Crystal; Symmetry; Case; Functional; Remark; Result; expt.
ordered Hf0.5Zr0.5Se2; R-3m, rhombohedral; neutral Se-site vacancy (V_Se) (next to 3 Hf, 3 Se and 1 Zr), vs. pure elements, 24 atoms/cell; PET-OMat-S (machine-learned potential); -; formation energy -0.04 eV; -
(010)-oriented ordered Ge0.25Si0.75 surface; Imm2, orthorhombic; slab thickness 12.8 Å, H-passivated; GGA-PBEsol; -; "slab thickness between the outermost non-H nuclei 10.34 Å; d_min (non-H atoms only) 2.340 Å"; -
NaTl; Pm-3m; -; MACE-MPA-0 (machine-learned potential); -; ΔE_f -0.11 eV atom⁻¹; NaTl (Fd-3m): formation enthalpy -37.65 kJ/mol (quoted from Kubaschewski)
(010)-oriented cementite-type Pd3P surface; -; 3.7 Å thin film; LDA; doubtful: it includes the strain energy of another functional's geometry; surface energy 1.92 J m-2; -
indium (In); -; slab cut parallel to the (110) plane, ~15 Å thick, outermost In replaced by Sb; LDA; -; electron work function 4.87 eV; -
CoNi2Si6; P-3m1; -; LDA; doubtful; density of states within about 0.4 eV of the Fermi energy 0.231 states/eV per atom; -
orthorhombic barium chloride; Pnma, orthorhombic; Te-for-Cl substitution (Te_Cl) (12-fold site), doped with 12.5% tellurium; MS2; -; "theoretical largest gap near E_F 3.114 eV; theoretical highest occupied to lowest unoccupied eigenvalue gap 0.000 eV"; -
Ti3NbO8; Pmm2, orthorhombic; neutral O-site vacancy (V_O) (site 5 of 6), vs. pure elements, 24 atoms/cell; MACE-MPA-0 (machine-learned potential); -; formation energy 5.80 eV; -